Calculations on Ag8Zn15Al8SnO32 (I-4) with r2SCANh yield a computed bandgap of 1.5 eV.
Calculations on ErFe3Ge2 (P6_3/mmc) with r2SCAN yield a mean atomic volume of 16 Å3/atom.
Calculations on Cu2CdSiTe2Se2 (C2) with r2SCAN yield a magnetic moment per atom of 0.0 μB/atom.
With r2SCAN, we obtain for the (01-13) surface of Fe7Ni2 (P-3m1) a r²SCAN adsorption energy of O of -1.138 eV.
With r2SCAN, we obtain for Fe2IrGa(110) surface (F-43m) (remark: on (110), next to Fe and Ga) a final-state energy for N2 dissociation onto adjacent sites (r2SCAN) of -0.13 eV.
With r2SCAN, we obtain for Cu5Al6 (Immm) an E_f of -0.2 eV atom⁻¹.
With r2SCAN, we obtain for BaTiSi3O9 (P-6c2) an E_f of -3.2 eV atom⁻¹.
With r2SCAN+rVV10, we obtain for MnRh4In3(113) surface (P4/mmm) an E_surf of 2.0 J/m2.
With r2SCAN+rVV10, we obtain for Ag2HgGeTe2Se2 (C2) a ρ of 6.61 g cm⁻³, an energy relative to competing phases of 32 meV/atom and a cohesive energy of the solid of 2.85 eV atom⁻¹.
With r2SCAN, we obtain for Ta3W2 (I4/mmm) a magnetic moment per atom of 0.0 μB/atom.
With r2SCAN, we obtain for Nb2VC2 (C2/m) a mean atomic volume of 12 Å3/atom.
With r2SCAN+U, we obtain for FeMo7(P2O7)8 (P-1) (remark: the magnetic order is undecided) a largest site-resolved magnetic moment of 4.13 μB, a volume magnetization μ_0M of 0.09 T and an energy change from FM to the most stable non-FM ordering of -1 meV per magnetic atom.
Experiment gives NbSi2 (P6222) a volume of 14.60 Å³/atom (diffraction). With r2SCAN, we obtain for hexagonal NbSi2 a mean atomic volume of 15 Å3/atom.
Calculations on PbCu16Si7Se16S8 (Pm) with r2SCANh yield a computed energy gap including spin-orbit interaction of 0.59 eV, a ρ of 5.10 g cm⁻³ and an energy relative to competing phases of 55 meV/atom.
Measurements on MgAl2S4 (Pnma) find a band gap of 4.14 eV (single crystal, 300 K, optical energy gap). With HSE06, we obtain for MgAl2S4 (R-3m) a computed bandgap of 3.0 eV.
With the study of a defect (r2SCAN, against HSE06's band edges), we obtain for Li at an interstitial site (Li_i) in wurtz-stannite Ag2CdSiS4 a defect formation energy (DFE) with E_F at the center of the band gap, under defect-favoring growth conditions of 1.15 eV and an interstitial formation energy at mid-gap (elemental reference) of -1.11 eV.
With r2SCAN, we obtain for Fe8Al3 (R-3m) a mean atomic volume of 12 Å3/atom.
Calculations on Hf5CuSb3 (P6_3/mcm) with r2SCAN yield a bulk modulus B_0 of 133 GPa.
Calculations on Bi2SiSe4 (R-3m) with rev-vdW-DF2 yield an E_f of -0.2 eV atom⁻¹.
With Slack's formula on r2SCAN's elastic constants, we obtain for ordered Ba0.125Ca0.875F2 (Fm-3m) a lattice thermal conductivity at room temperature from the Slack model of 2.6 W m⁻¹ K⁻¹.
Calculations on LaYTe3 (Fddd) with HSE06 yield a mean atomic volume of 38 Å3/atom.
Measurements on GeS (Pnma) find a cohesive energy of 715 kJ/mol (heats of formation). Measurements on GeS (amorphous) find a density of 3.31 g/cm³ (freshly precipitated powder). With r2SCAN+rVV10, we obtain for GeS (R3m) a ρ of 4.23 g cm⁻³ and a cohesive energy of the solid of 3.77 eV atom⁻¹.
With LDA, we obtain for the (10-11) surface of Zr2InN (P63/mmc) a workfunction of 4.1 eV.
With r2SCAN, we obtain for Dy5S4 (R-3m) (remark: 4f moments left out; the magnetic order is undecided) a largest site-resolved magnetic moment of 0.08 μB, a volume magnetization μ_0M of 0.03 T and an absolute DOS spin polarization at E_F of 2 %.
Calculations on Nd2RhGe3 (Pmm2) with r2SCAN yield a shear modulus μ of 40 GPa and a Young's modulus of 105 GPa.
With r2SCAN+rVV10, we obtain for Cd3BeS4(102) surface (I-42m) an E_surf of 0.6 J/m2.
Measurements on Co8O2(TeO6)(AsO4)2 (Cmce) find a volume of 11.23 Å³/atom (diffraction). Calculations on Co8O2(TeO6)(AsO4)2 (Cmce) with r2SCAN+U yield a mean atomic volume of 11 Å3/atom.
Calculations on Bi16AuSc15S48(0001) surface (R3) with r2SCAN yield an E_surf of 0.5 J/m2.
With r2SCAN, over all directions, we obtain for Bi2Mg2Te5 (P-3m1) an electron band mass of 0.25 m₀.
Calculations on BiScS3 (R3c) with r2SCAN yield a mean atomic volume of 24 Å3/atom.
With a hydrogen-like model (on r2SCAN's band mass), we obtain for Na at an interstitial site (Na_i) in vysotskite (PdS) (P4_2/m) (remark: a hydrogen-like estimate) a donor level below the CBM of 0.02 eV and an ionization energy of the deepest defect level, measured from the nearer band edge of 0.02 eV.
Calculations on AgPd2PtS4(101) surface (P4_2/m) with r2SCAN yield an E_surf of 0.8 J/m2.